Computed values

DFT-HSE06 run on monoclinic Ca₂V₂O₇ [No. 12] finished: computed minimum direct energy gap = 4.94 eV; vs experimental value: Ca2V2O7 (P-1): band gap 2.67 eV (powder, UV-visible absorption edge)
DFT-HSE06 run on orthorhombic RaTaNbSe₄ [No. 57] finished: computed minimum direct energy gap = 1.00 eV, ρ_calc = 7.57 g/cm3, signed distance to the hull of all other phases (positive above) = 12 meV atom⁻¹